DFT results

Task: estimate the optB88-vdW+U result for Ag2Zn2AlGaTe6 (P1) (remark: doubtful: it includes the strain energy of another functional's geometry).
Answer: energy of mixing from AgZnGaTe3 and AgZnAlTe3 in the Cm structure 0.232 meV/atom

Task: estimate the hybrid DFT (HSE06) result for tetragonal CaLaZn (I4mm, tetragonal).
Answer: volume 31.6 Å³ per atom

Q: What does DFT-PBEsol give for Cs2Rb2I3Br (Cm)?
A: The volume is 49.5 Å³ per atom.

Q: What does r2SCAN+SOC give for tetragonal Pd5Ni (P4/mmm, tetragonal)?
A: The density of states within about 0.2 eV of the Fermi level is 1.138 states/eV per atom, the largest spin moment on one atom is 1.036 μB and the largest orbital moment on one atom, in size is 0.070 μB.

Q: What does DFT (r2SCAN) give for rhombohedral SrCaZrPbO6 (R3, rhombohedral)?
A: The volume is 14.0 Å³ per atom.

Task: estimate the DFT-PBEsol result for tetragonal MgAg2SnSe4 (I-42m, tetragonal).
Answer: elastic constant C44 18.60 GPa, Poisson's ratio (Hill average) 0.386, longitudinal speed of sound in a polycrystal 3.619 km/s, transverse speed of sound in a polycrystal 1.559 km/s and elastic Debye temperature 175.4 K

Task: estimate the MACE-MPA-0+D3(BJ) (machine-learned potential) result for K2BaCd2O4 (C2/m).
Answer: shear modulus (Hill average) 22.41 GPa, Young's modulus (Hill average) 57.38 GPa, Poisson's ratio (Hill average) 0.280, longitudinal speed of sound in a polycrystal 4.006 km/s, transverse speed of sound in a polycrystal 2.213 km/s and elastic Debye temperature 269.0 K

Task: estimate the MACE-MPA-0 (machine-learned potential) result for MAX-phase Mo2GaC (+2% biaxial strain in the (0001) plane, other dimensions held) (remark: without LO-TO splitting).
Answer: highest zone-center phonon 384 cm⁻¹

Task: estimate the DFT-PBEsol result for monoclinic Ag4SrPbO4 (C2, monoclinic).
Answer: hole mass (harmonic mean over directions) 1.328 m_e, shear modulus (Hill average) 11.64 GPa, Young's modulus (Hill average) 32.09 GPa, highest zone-centre vibration of the computed cell 496.3 cm⁻¹, Poisson's ratio (Hill average) 0.379 and longitudinal speed of sound in a polycrystal 2.809 km/s

Q: What does hybrid DFT (HSE06) give for rhombohedral BaAu2Ni (R-3m, rhombohedral)?
A: The calculated band gap is 0.00 eV.

Q: What does DFT (r2SCAN) give for monoclinic ordered Cs0.5Rb0.5H2N (Pm, monoclinic) (+3% biaxial strain in the (001) plane) (remark: without LO-TO splitting)?
A: The highest zone-center phonon is 3446 cm⁻¹.

Task: estimate the DFT (r2SCAN) result for CdSiBi2 (I-42d) (+2% uniaxial strain along [100], other dimensions held).
Answer: lowest optical phonon at the zone centre (negative if imaginary) 19.09 cm⁻¹

Q: What does hybrid DFT (HSE06) give for chalcopyrite silver aluminum sulfide (I-42d, tetragonal)?
A: The calculated band gap is 3.18 eV.
Experimentally, it has a band gap of 3.13 eV (single crystal, room-temperature gap).

Task: estimate the hybrid DFT (HSE06) result for MgHfBi (P4/nmm).
Answer: formation energy -0.32 eV per atom

Task: estimate the DFT (LDA) result for trigonal AlGeTe3 (P-31m, trigonal).
Answer: elastic constant C13 10.36 GPa, elastic constant C33 29.10 GPa, elastic constant C44 6.40 GPa and Poisson's ratio (Hill average) 0.269

Q: What does HISS give for trigonal PbHgS2 (P3m1, trigonal)?
A: The volume is 30.0 Å³ per atom.

Task: estimate the r2SCAN+D3(BJ)-ATM result for Rb2TlAsO4 (Imm2) (remark: without LO-TO splitting).
Answer: highest zone-center phonon 810 cm⁻¹

Q: What does MACE-MPA-0 (machine-learned potential) give for trigonal Ga4NP2Sb (P3m1, trigonal) (-1% uniaxial strain along [1-100]) (remark: without LO-TO splitting)?
A: The highest zone-center phonon is 482 cm⁻¹.

Q: What does DFT (r2SCAN) give for NbRu2Al (Fm-3m) (+0.8% uniaxial strain along [001])?
A: The lowest optical phonon at the zone centre (negative if imaginary) is 201.8 cm⁻¹.

Task: estimate the PET-MAD-S 1.6 (machine-learned potential) result for MgAgBi (P4/nmm).
Answer: lowest optical phonon at the zone centre (negative if imaginary) 25.38 cm⁻¹

Q: What does HSE06+D3(BJ) give for triclinic ordered Zr0.5Ti0.5S2Br1.5Cl0.5 (P1, triclinic) (remark: doubtful)?
A: The electron effective mass is 2.60 electron masses.

Q: What does HISS give for orthorhombic ordered Zn0.25Mg0.75Se0.25Te0.25S0.5 (Pmm2, orthorhombic)?
A: The calculated band gap is 2.78 eV.

Task: estimate the DFT (r2SCAN) result for rhombohedral PbMoF6 (R-3, rhombohedral) (remark: doubtful: it relaxed to a cell whose proportions differ from the given one's by over 8%).
Answer: largest spin moment on one atom 1.277 μB

Task: estimate the DFT-PBEsol result for trigonal ZrTaGaC (P-3m1, trigonal).
Answer: formation energy -0.69 eV per atom

Q: What does DFT (LDA) give for rhombohedral Pb6ZnS2Se5 (R3m, rhombohedral)?
A: The hole mass (harmonic mean over directions) is 0.568 m_e.

Q: What does PET-OMAD-S (machine-learned potential) give for rhombohedral Mg2Pb3 (R-3m, rhombohedral) (+3.6% shear strain between [0001] and [11-20]) (remark: without LO-TO splitting)?
A: The highest zone-center phonon is 195 cm⁻¹.

Task: estimate the DFT-PBEsol result for GaAl4As2P3 (I-4m2).
Answer: formation energy -0.49 eV per atom

Task: estimate the G0W0+BSE result for trigonal ScAl2F9 (P-3m1, trigonal) (remark: doubtful: the result may have an error that comes from the set-up or the analysis).
Answer: refractive index at 589 nm with excitons 1.368

Q: What does r2SCAN-L give for rhombohedral AlZn3 (R-3m, rhombohedral) (-1.5% biaxial strain in the (0001) plane) (remark: doubtful: the k-mesh, or the interpolation on it, may be too coarse)?
A: The energy relative to the unstrained cell is 1.247 meV/atom and the mean in-plane stress, positive in tension is -0.164 GPa.

Q: What does DFT (LDA) give for tetragonal Ag2WTe4 (I-42m, tetragonal) (remark: without LO-TO splitting)?
A: The highest zone-center phonon is 231 cm⁻¹.

Task: estimate the MVS result for trigonal CaCd5As4 (P-3m1, trigonal).
Answer: calculated band gap 0.64 eV

Q: What does r2SCAN+D3(BJ) give for monoclinic NaLi5O6 (Cm, monoclinic)?
A: The hole mass (harmonic mean over directions) is 2.983 m_e.